Compound; Symmetry; System; Method; Volume [A^3/atom]; experiment
TiSiO4; I4_1md, No. 109; at 3 GPa; rigid-ion Morse (force field); 9.3; -
CsSnClI2; P4/mmm; at 4 GPa; PBE; 38.3; -
MoW3GeSi7; I4mm, No. 107; -; PBE; 13.8; -
BiRbO2; R-3m, No. 166; -; r2SCAN; 18.6; -
Al2PSb; P4/mmm; at 6 GPa; PBE; 19.0; -
xenotime-type ScAsO4; -; -; LDA; 11.2; -
ZrC; P-6m2; -; r2SCAN; 13.6; ZrC (Fm-3m): volume = 12.98 Å³/atom (298 K, diffraction)
Zn5MgO6; R3, No. 146; -1.5% biaxial strain in the (10-10) plane; PBEsol; 11.7; -
Nb2N; P-3m1, No. 164; -; PBEsol; 13.4; -
ZrAl2BaO6; R32, No. 155; at 2 GPa; rigid-ion Morse (force field); 10.8; -
Ti7C3N4; I4mm; at 4.5 GPa; LAK; 9.9; -
ordered Ge0.4Si0.6; R3m, No. 160; +1.2% biaxial strain in the (0001) plane; GFN1-xTB (tight binding); 23.2; -
ordered CaMg1.75Zn0.25; Amm2, No. 38; +2% biaxial strain in the (001) plane; LDA; 25.6; -
SnMgN2; P3m1, No. 156; -; vdW-DF-C09; 14.5; -
Pt4GeSi; C2/m; at 1.5 GPa; PBEsol; 15.7; -
Cu2HgBr4; I-42m; -; GFN1-xTB (tight binding); 28.4; -
Zn2Mg2S3Se; P3m1, No. 156; -; r2SCAN; 21.9; -
chlorargyrite (AgCl); -; -; RPBE+D3; 22.3; volume = 21.33 Å³/atom (diffraction)
HgKSb; P6_3/mmc, No. 194; -1.5% uniaxial strain along [1-100]; PBE; 36.8; -
SiO2; Ima2, No. 46; -; Tersoff (force field); 18.8; SiO2 (P3221): volume = 12.55 Å³/atom (diffraction)
SnZrPb2O6; Amm2, No. 38; -2% biaxial strain in the (100) plane; r2SCAN; 13.9; -
zinc-blende InP; F-43m; -1% uniaxial strain along [110]; PET-OMat-S (machine-learned potential); 26.3; unstrained InP (F-43m): volume = 25.41 Å³/atom (diffraction)
ordered WS1.5Se0.5; Pmm2, No. 25; -; MACE-MPA-0+D3(BJ) (machine-learned potential); 18.5; -
SnHfPb2O6; P4/mmm, No. 123; at 5 GPa; r2SCAN; 13.3; -